Ni1 Pt3 [Pmmm, #47], (110) surface plane, 6.6 Å thick film; DFT (PBEsol); total magnetic moment per atom: 0.44 μB/atom
In1 Sc1 Se3 Zn1 [P2$_{1}$/m, #11], (010) surface plane, 7.8 Å thick film; TPSS (remark: doubtful: it includes the strain energy of another functional's geometry); E$_{surf}$: 0.37 J/m2
Cl2 Hf1 S2 [C2/m, #12], sheet, 1L; r2SCAN+D3(BJ); cleavage energy E$_{cl}$: 0.25 J/m2
Ba1 Cu2 Si2 Sr1 [P$\bar{3}$m1, #164]; PET-OMAD-S (machine-learned potential); volume: 23.1 Å^3/atom
cubic FeZrF$_{6}$; r2SCAN+rVV10; largest on-site spin moment: 3.654 μ_B
Al3 Ru5 Ta2 [P$\bar{1}$, #2]; SG4; density of states within about 0.4 eV of the Fermi energy: 0.412 states/eV per atom
TiAl3-type TaPd$_{3}$, Cd$_\text{Pd}$ (site 2 of 2), 1-in-27 replacement; r2SCAN meta-GGA; density of states within about 0.4 eV of the Fermi energy: 0.396 states/eV per atom
Cl2 Li1 O4 Sb3 [Amm2, #38], (110) surface plane, 7.5 Å thick film; HISS; theoretical minimum direct band gap: 4.155 eV
Au6 Ba2 Mg1 Si1 [R$\bar{3}$m, #166], (11$\bar{2}$0) surface plane, 13.5 Å thick film; r2SCAN meta-GGA; E$_{surf}$: 0.68 J/m2
Ba1 Ca1 P2 Zn1 [Cmc2$_{1}$, #36]; r2SCAN meta-GGA; formation energy per atom: -1.16 eV per atom
Mo3Re2S7Te3 [Cm]; r2SCAN+D3(BJ); mean interlayer distance: 6.510 Å
orthorhombic MgGeN2 [Pna21]; B1WC; theoretical largest E$_{g}$ near the Fermi energy: 4.044 eV; theoretical gap between the highest occupied and lowest unoccupied levels: 4.044 eV [lab value: MgGeN2 (Pna21): band gap = 4.28 eV (film, optical transmittance)]
Ge1 S2 Sc3 [P$\bar{3}$m1, #164]; SG4; density of states within about 0.2 eV of the Fermi energy: 0.403 states/eV per atom
O6 Sn1 Sr2 Ti1 [Fm$\bar{3}$m, #225]; HSE06 hybrid DFT; B$_{0}$: 179 GPa
B2 Ni3 Pd1 [Fmm2, #42], (110) surface plane, 5.6 Å thick film; HSE06 hybrid DFT (remark: doubtful: the cells may differ in a second way, such as a distortion that only some of them made, so their differences needn't come from the stated change); density of states within about 0.2 eV of the Fermi energy: 0.420 states/eV per atom
Ag5 Al2 [I4/mmm, #139]; SOGGA (remark: doubtful: it includes the strain energy of another functional's geometry); formation energy per atom: -0.07 eV per atom
Li1 O6 Ru1 Sr2 [I4/m, #87]; HSE06 hybrid DFT (remark: doubtful: it includes the strain energy of another functional's geometry); formation energy per atom: -1.77 eV per atom
Co2 Ni4 Pd5 [P2/m, #10]; N12; density of states within about 0.4 eV of the Fermi energy: 1.341 states/eV per atom; electron spin polarization in an energy window around E$_{F}$: -50.21 %; largest on-site spin moment: 1.763 μ_B
Al3 Fe1 Ir4 [P4/mmm, #123]; r2SCAN meta-GGA; lattice parameter a: 4.246 Å; c lattice constant: 5.977 Å
Rh2CuGe [Fm-3m], neutral Cu-on-Ge antisite, 32-atom cell, from the pure elements; MACE-MPA-0 (machine-learned potential); defect formation energy: 1.58 eV
corundum-type titanium(III) oxide, Y$_\text{Ti}$, 1-in-16 replacement; r2SCAN meta-GGA; lattice parameter a: 5.138 Å; c lattice constant: 13.84 Å; doped-site bond distance d$_{avg}$, averaged over the 6 nearest neighbours: 2.217 Å; relative variation of the volume per atom: 2.231 %
Nb4AsP3 [Cm], Te substituting for As (site 1 of 2), 1 in 4; PET-OMat-S (machine-learned potential); substitution energy E$_{sub}$: 1.31 eV
Ba1 Si1 Sn1 Sr1 Zn2 [P3m1, #156], neutral V$_\text{Zn}$ (next to 3 Sn), simulation box of 24 atoms; DFT (PBEsol); density of states within about 0.4 eV of the Fermi energy: 0.345 states/eV per atom
Al8 Mn4 Y1 [I4/mmm, #139], neutral V$_\text{Mn}$, simulation box of 26 atoms; HSE06 hybrid DFT; density of states within about 0.4 eV of the Fermi energy: 0.389 states/eV per atom
Sr8PtBi5 [I-4], neutral Pt-on-Bi antisite (site 1 of 2), 28-atom cell, from the pure elements; PET-MAD-S 1.6 (machine-learned potential); defect formation energy: 0.92 eV
Al4 Ba1 Ga2 [Cmmm, #65]; HSE06 hybrid DFT; theoretical bandgap energy: 0.00 eV
Sc1 Ti3 [Pmmn, #59]; GAM; density of states within about 0.2 eV of the Fermi energy: 1.095 states/eV per atom
Cu1 H2 K1 [I$\bar{4}$2d, #122]; r2SCAN meta-GGA; B$_{0}$: 37 GPa
Ba5 O4 [I4/m, #87], (100) surface plane, 8.7 Å thick film; MACE-MPA-0 (machine-learned potential); E$_{surf}$: 0.15 J/m2
Sr2IrGa2 [C2/m], neutral Ga vacancy (9-fold site), 30-atom cell; rev-vdW-DF2; density of states within about 0.4 eV of the Fermi energy: 0.670 states/eV per atom
In4Se3S [P3m1], neutral In vacancy (site 4 of 4), 32-atom cell; rev-vdW-DF2; mean outward displacement of first-shell atoms from the defect site: 0.040 Å; largest displacement of a host atom: 1.185 Å
SrPd2Al [R-3m], (11-20) surface, 8.7 Å film; optB88-vdW (remark: doubtful: it includes the strain energy of another functional's geometry); E$_{surf}$: 1.08 J/m2